| Formula | Symmetry | Method | Remark | Result | measured |
|---|---|---|---|---|---|
| monoclinic TlGaSe2 | - | B3LYP | it relaxed far from the starting structure | atomic volume 31.8 Å³ per atom | volume = 28.00 Å³/atom (diffraction) |
| CsCl-type CsI | Pm-3m | DFT-r2SCAN | - | atomic volume 49.2 Å³ per atom | volume = 47.62 Å³/atom (diffraction) |
| eitelite Na2Mg(CO3)2 | - | DFT-r2SCAN | - | G_iso 41.5 GPa; isotropic modulus of elasticity E 105 GPa; Poisson's ratio of a randomly oriented polycrystal 0.270; second-order elastic constant C11 186 GPa; second-order elastic constant C12 49.2 GPa; second-order elastic constant C13 34.0 GPa | - |
| monoclinic Ca4PrO(BO3)3 | Cm, monoclinic | DFT-PBEsol | - | unit cell dimension a 8.110 Å; lattice constant b 15.932 Å; c-axis lattice parameter 3.599 Å; angle between the a and c axes 101.34 deg | a = 8.135, b = 16.067, c = 3.602 Å (295 K, powder XRD, on the paper's own axes) |
| monoclinic Rb4Ge(P2S6)2 | C2/c, monoclinic | DFT-HSE06 | - | calculated bandgap energy 3.37 eV | Rb4Ge(P2S6)2 (monoclinic): band gap = 3.0 eV |
| α-BeH2 | Ibam, orthorhombic | r²SCAN+rVV10 | - | G_iso 27.3 GPa; isotropic modulus of elasticity E 62.4 GPa; Poisson's ratio of a randomly oriented polycrystal 0.141; second-order elastic constant C11 54.9 GPa; second-order elastic constant C12 3.3 GPa; second-order elastic constant C13 3.9 GPa | - |
| hydroxyl topaz (Al2SiO4(OH)2) | Pnma, orthorhombic | AM05 | - | atomic volume 8.2 Å³ per atom | - |
| Mo2BC | Cmcm | PBE0 | - | G_iso 216 GPa; isotropic modulus of elasticity E 540 GPa; Poisson's ratio of a randomly oriented polycrystal 0.249; second-order elastic constant C11 607 GPa; second-order elastic constant C12 228 GPa; second-order elastic constant C13 231 GPa | Young's modulus = 460 GPa (orthorhombic) |
| hexagonal PtSn | - | HSE06+D3 | - | atomic volume 19.4 Å³ per atom | volume = 19.91 Å³/atom (diffraction) |
| L12 TaRh3 | Pm-3m, cubic | DFT-r2SCAN | - | ΔE_f -0.65 eV/atom | - |
| jeppeite (K2Ti6O13) | C2/m | revTPSS | - | calculated direct band gap 3.10 eV | band gap = 3.5 eV (powder) |
| KTaO3 | Pm-3m | DFT (LDA) | - | sound velocity, longitudinal 7.42 km/s; transverse elastic wave velocity 4.32 km/s; θ_D 610 K | Debye temperature = 594 K (cubic perovskite, from elastic constants, low-temperature limit) |